Simulation summary

We ran Stillinger-Weber (force field) on ordered ZnSe0.4Te0.6 (space group R3m, #160) and found that its wavenumber of the lowest-lying optical phonon at the Brillouin zone centre (negative if imaginary) is 35.52 cm^-1.

We ran PET-OMat-S+D3(BJ) (machine-learned potential) on ordered Mg0.5Cd1.5SnO4 (space group R-3m, #166) and found that its wavenumber of the lowest-lying optical phonon at the Brillouin zone centre (negative if imaginary) is 67.72 cm^-1, its direction-averaged lattice contribution to the thermal conductivity at room temperature is 7.880 W m-1 K-1, its 300 K lattice thermal conductivity (LTC) transverse to the c axis is 7.162 W m-1 K-1, its lattice thermal conductivity parallel to c (300 K) is 9.317 W m-1 K-1 and its isotropic average of the lattice thermal conductivity tensor at room temperature in the absence of isotopic disorder is 8.078 W m-1 K-1.

When Ta3ZrW2 (space group P4/mmm, #123) ([001] axis strained uniaxially by +3%) is calculated with PBEsol, the wavenumber of the lowest-lying optical phonon at the Brillouin zone centre (negative if imaginary) is 63.37 cm^-1.

When ordered In0.25Al0.5Ga0.25P0.5Sb0.5 (space group Pm, #6) (in the unit cell of InAl2GaAs2Sb2) is calculated with PET-OMAD-S (machine-learned potential), the wavenumber of the lowest-lying optical phonon at the Brillouin zone centre (negative if imaginary) is 50.29 cm^-1.

We ran PET-MAD-S 1.6+D3(BJ) (machine-learned potential) on BeZnGe2As4 (space group I-4) (+2.25% shear strain between [100] and [001]) and found that its wavenumber of the lowest-lying optical phonon at the Brillouin zone centre (negative if imaginary) is 90.50 cm^-1.

When ilmenite NiTiO3 (space group R-3) (-1.5% uniaxial strain along [0001], other dimensions held) is calculated with B3LYP (remark: not the ground state), the wavenumber of the lowest-lying optical phonon at the Brillouin zone centre (negative if imaginary) is 189.2 cm^-1.

When ordered PbS0.8Te0.2 (space group P3m1, #156) is calculated with PBEsol, the wavenumber of the lowest-lying optical phonon at the Brillouin zone centre (negative if imaginary) is 10.22 cm^-1.

When dihafnium sulfide (space group P63/mmc, #194) (-1.5% biaxial strain parallel to (0001)) is calculated with HSE06, the wavenumber of the lowest-lying optical phonon at the Brillouin zone centre (negative if imaginary) is 79.90 cm^-1.

When MoTe2 (P63/mmc) is measured, the thermal conductivity is 2.5 W/(m K) (single crystal, along c, 300 K, TDTR) and the thermal conductivity is 19 W/(m K) (single crystal, in the basal plane, 300 K, beam-offset TDTR). We ran rVV10 on 2H-MoTe2 (space group P63/mmc) and found that its wavenumber of the lowest-lying optical phonon at the Brillouin zone centre (negative if imaginary) is 22.93 cm^-1, its direction-averaged lattice contribution to the thermal conductivity at room temperature is 14.50 W m-1 K-1, its 300 K lattice thermal conductivity (LTC) transverse to the c axis is 20.47 W m-1 K-1 and its isotropic average of the lattice thermal conductivity tensor at room temperature in the absence of isotopic disorder is 15.39 W m-1 K-1.

When Ba2CaS3 (space group P-3m1, #164) is calculated with PBEsol, the wavenumber of the lowest-lying optical phonon at the Brillouin zone centre (negative if imaginary) is 67.90 cm^-1, the direction-averaged lattice contribution to the thermal conductivity at room temperature is 3.363 W m-1 K-1, the 300 K lattice thermal conductivity (LTC) transverse to the c axis is 3.474 W m-1 K-1, the lattice thermal conductivity parallel to c (300 K) is 3.141 W m-1 K-1 and the isotropic average of the lattice thermal conductivity tensor at room temperature in the absence of isotopic disorder is 3.383 W m-1 K-1.

We ran MACE-MPA-0 (machine-learned potential) on ZnIr2Ga (space group Fm-3m, #225) and found that its wavenumber of the lowest-lying optical phonon at the Brillouin zone centre (negative if imaginary) is 140.1 cm^-1.

When Na3VS3Se (space group R3m, #160) is calculated with HSE06, the wavenumber of the lowest-lying optical phonon at the Brillouin zone centre (negative if imaginary) is 42.94 cm^-1.

When ordered Mg0.25Cd0.25Zn0.5O (space group Pmm2, #25) is calculated with vdW-DF2, the wavenumber of the lowest-lying optical phonon at the Brillouin zone centre (negative if imaginary) is 61.36 cm^-1.

When TiRh2Al3 (space group P4/mmm, #123) (+0.75% biaxial strain parallel to (001)) is calculated with PBEsol, the wavenumber of the lowest-lying optical phonon at the Brillouin zone centre (negative if imaginary) is 115.3 cm^-1.

We ran GAM on YGaAl2N4 (space group Pmm2, #25) (in the unit cell of ScGaAl2N4) and found that its wavenumber of the lowest-lying optical phonon at the Brillouin zone centre (negative if imaginary) is 124.9 cm^-1, its average electronic part of the relative permittivity is 5.563 and its n_avg (long-wavelength limit, mean over directions) is 2.359.

When Sc3RuAg2 (space group P4/mmm, #123) (+2% strain along the [001] axis, no transverse cell relaxation) is calculated with PBEsol, the wavenumber of the lowest-lying optical phonon at the Brillouin zone centre (negative if imaginary) is 74.98 cm^-1.

We ran PET-OMat-S (machine-learned potential) on Mo2IrSi3 (space group P4/mmm, #123) and found that its wavenumber of the lowest-lying optical phonon at the Brillouin zone centre (negative if imaginary) is 10.80 cm^-1.

We ran MACE-MPA-0 (machine-learned potential) on CuGaAl (space group I4mm, #107) and found that its wavenumber of the lowest-lying optical phonon at the Brillouin zone centre (negative if imaginary) is 77.93 cm^-1.

We ran SevenNet-l3i5+D3(BJ) (machine-learned potential) on SOI2 (space group P21/m, #11) and found that its wavenumber of the lowest-lying optical phonon at the Brillouin zone centre (negative if imaginary) is 16.06 cm^-1.

We ran MACE-MPA-0 (machine-learned potential) on Ag2HfSe3 (space group Imm2, #44) and found that its wavenumber of the lowest-lying optical phonon at the Brillouin zone centre (negative if imaginary) is 27.63 cm^-1.

When D022 TaNi3 (-2.4% biaxial strain parallel to (100)) is calculated with PBEsol, the wavenumber of the lowest-lying optical phonon at the Brillouin zone centre (negative if imaginary) is 177.4 cm^-1.

We ran r2SCAN on Sc2Zr2CoNiZn2 (space group I4mm, #107) (pressurized to 8 GPa) and found that its wavenumber of the lowest-lying optical phonon at the Brillouin zone centre (negative if imaginary) is 97.90 cm^-1.

When B2 ruthenium aluminide (-1.5% biaxial strain parallel to (110)) is calculated with PET-MAD-S 1.6 (machine-learned potential), the wavenumber of the lowest-lying optical phonon at the Brillouin zone centre (negative if imaginary) is 316.9 cm^-1.

We ran r2SCAN on ordered LuAl0.5Ga0.5N2 (space group C2/m, #12) (in the unit cell of Sc2AlGaN4) and found that its wavenumber of the lowest-lying optical phonon at the Brillouin zone centre (negative if imaginary) is 126.0 cm^-1, its average electronic part of the relative permittivity is 7.520 and its n_avg (long-wavelength limit, mean over directions) is 2.742.

When ScInAlN3 (space group P3m1, #156) ([1-100] axis strained uniaxially by -2.25%) is calculated with r2SCAN, the wavenumber of the lowest-lying optical phonon at the Brillouin zone centre (negative if imaginary) is 133.2 cm^-1, the direction-averaged lattice contribution to the thermal conductivity at room temperature is 9.471 W m-1 K-1, the 300 K lattice thermal conductivity (LTC) transverse to the c axis is 9.962 W m-1 K-1, the lattice thermal conductivity parallel to c (300 K) is 8.490 W m-1 K-1 and the isotropic average of the lattice thermal conductivity tensor at room temperature in the absence of isotopic disorder is 9.477 W m-1 K-1.

We ran rVV10 on Bi3S3Se2 (space group I4/mmm, #139) and found that its wavenumber of the lowest-lying optical phonon at the Brillouin zone centre (negative if imaginary) is -106.4 cm^-1.

We ran SevenNet-l3i5+D3(BJ) (machine-learned potential) on Al4NP3 (space group P-4m2, #115) and found that its wavenumber of the lowest-lying optical phonon at the Brillouin zone centre (negative if imaginary) is 110.8 cm^-1.

We ran PET-MAD-S 1.6 (machine-learned potential) on KClF2 (space group P63/mmc, #194) and found that its wavenumber of the lowest-lying optical phonon at the Brillouin zone centre (negative if imaginary) is -30.08 cm^-1.

We ran PBEsol on LaFe2Ge2 (space group I4/mmm, #139) (+1.6% strain along the [100] axis, no transverse cell relaxation) and found that its wavenumber of the lowest-lying optical phonon at the Brillouin zone centre (negative if imaginary) is 113.4 cm^-1.

When monoclinic nickel diphosphide ((010) in-plane biaxial strain of +3%, no out-of-plane cell relaxation) is calculated with PBEsol, the wavenumber of the lowest-lying optical phonon at the Brillouin zone centre (negative if imaginary) is 101.9 cm^-1.

When ordered Mg0.5Hg0.5Se0.75Te0.25 (space group R3m, #160) ((11-20) in-plane biaxial strain of +2%, no out-of-plane cell relaxation) is calculated with PBEsol, the wavenumber of the lowest-lying optical phonon at the Brillouin zone centre (negative if imaginary) is 19.72 cm^-1.

We ran LDA on As2SSe2 (space group R-3m, #166) (-3% biaxial strain parallel to (0001)) and found that its wavenumber of the lowest-lying optical phonon at the Brillouin zone centre (negative if imaginary) is 67.85 cm^-1.